{"compound": "Cs2MnRhH6", "space_group": "P-3m1", "method": "hybrid DFT (HSE06)", "calculated band gap [eV]": 0.00}
{"compound": "ScMn3Rh4", "space_group": "Im-3m, #229", "method": "DFT (r2SCAN)", "calculated band gap [eV]": 0.00}
{"compound": "SrZn2", "space_group": "Imma, #74", "method": "DFT (r2SCAN)", "calculated band gap [eV]": 0.00}
{"compound": "Sr2AuSi2", "space_group": "C2/m, #12", "method": "DFT (r2SCAN)", "calculated band gap [eV]": 0.00}
{"compound": "Ta6Mo5Co", "space_group": "Immm, #71", "method": "DFT (r2SCAN)", "calculated band gap [eV]": 0.00}
{"compound": "hexagonal InGaO3", "space_group": "P63/mmc", "method": "GW (G0W0 from r2SCAN)", "calculated band gap [eV]": 3.64, "experiment": "InGaO3 (β-Ga2O3 type, C2/m): band gap 3.3 eV (approximate)"}
{"compound": "Tl2Nb3Br9", "space_group": "C2/m, #12", "method": "hybrid DFT (HSE06)", "calculated band gap [eV]": 1.41}
{"compound": "AgCuS", "space_group": "Fddd", "method": "hybrid DFT (HSE06)", "calculated band gap [eV]": 1.11, "experiment": "AgCuS (room-temperature orthorhombic (beta), Cmc21): band gap 0.9 eV (optical diffuse reflectance)"}
{"compound": "TlEuPS4", "space_group": "Pnma, #62", "method": "r2SCAN+rVV10", "calculated band gap [eV]": 0.10}
{"compound": "Li2UPuBr8", "space_group": "P2/m, #10", "method": "hybrid DFT (HSE06)", "calculated band gap [eV]": 1.64}
{"compound": "CaEu2Ag3Pb3", "space_group": "P-6m2", "method": "DFT (r2SCAN)", "calculated band gap [eV]": 0.00}
{"compound": "Y2VO4(AsO4)", "space_group": "I-4m2, #119", "method": "hybrid DFT (HSE06)", "calculated band gap [eV]": 5.06}
{"compound": "In5Cl9", "space_group": "R-3c, #167", "method": "r2SCAN+rVV10", "calculated band gap [eV]": 3.08}
{"compound": "Si", "space_group": "Cmcm, #63", "method": "hybrid DFT (HSE06)", "calculated band gap [eV]": 1.85, "experiment": "Si (diamond cubic, Fd-3m): band gap 1.12 eV (300 K, absorptance spectroscopy with Tauc analysis)"}
{"compound": "Sc4Fe2Ga5", "space_group": "P2/m, #10", "method": "DFT (r2SCAN)", "calculated band gap [eV]": 0.00}
{"compound": "Rb4V6O12(TeO6)(TeO3)2", "space_group": "R-3c", "method": "DFT (r2SCAN)", "calculated band gap [eV]": 3.07}
{"compound": "α-Sn", "method": "hybrid DFT (HSE06)", "calculated band gap [eV]": 0.00, "experiment": "band gap 0 eV (at an unstated temperature)"}
{"compound": "Pu3O5N", "space_group": "C2/c, #15", "method": "hybrid DFT (HSE06)", "calculated band gap [eV]": 0.65}
{"compound": "KNa2Bi", "space_group": "Fm-3m, #225", "method": "hybrid DFT (HSE06)", "calculated band gap [eV]": 0.54}
{"compound": "C6H14AgClN2O4", "space_group": "P2_1/m, #11", "method": "hybrid DFT (HSE06)", "calculated band gap [eV]": 6.02}
{"compound": "Cs3Sc2PuS6", "space_group": "C2/m, #12", "method": "hybrid DFT (HSE06)", "calculated band gap [eV]": 2.23}
{"compound": "Cs2HoNp3O12", "space_group": "R-3m, #166", "method": "hybrid DFT (HSE06)", "remark": "4f levels left out", "calculated band gap [eV]": 0.00}
{"compound": "NaCoPu2O8", "space_group": "Cmmm, #65", "method": "hybrid DFT (HSE06)", "calculated band gap [eV]": 0.05}
{"compound": "Ba2La(CO3)3F", "space_group": "P2_1/m, #11", "method": "hybrid DFT (HSE06)", "calculated band gap [eV]": 6.60}
{"compound": "RbMnAuTe2", "space_group": "Cmme", "method": "hybrid DFT (HSE06)", "calculated band gap [eV]": 2.41}
{"compound": "Ba14Cu2In4N7", "space_group": "P2/m, #10", "method": "r2SCAN+rVV10", "calculated band gap [eV]": 0.00}
{"compound": "Hf5Sn2C3", "space_group": "R-3m, #166", "method": "hybrid DFT (HSE06)", "calculated band gap [eV]": 0.00}
{"compound": "C14H13BrF4N2O", "space_group": "P-1, #2", "method": "hybrid DFT (HSE06)", "calculated band gap [eV]": 4.08}
{"compound": "Cs2NaScP2", "space_group": "Ibam", "method": "hybrid DFT (HSE06)", "calculated band gap [eV]": 1.92}
{"compound": "Bi2CoMnO6", "space_group": "C2/c, #15", "method": "hybrid DFT (HSE06)", "calculated band gap [eV]": 2.01}
{"compound": "Tl3PaPu2Se6", "space_group": "C2/m, #12", "method": "hybrid DFT (HSE06)", "calculated band gap [eV]": 0.75}
{"compound": "CsPbI2Br", "space_group": "I4/mcm", "method": "hybrid DFT (HSE06)", "calculated band gap [eV]": 2.15}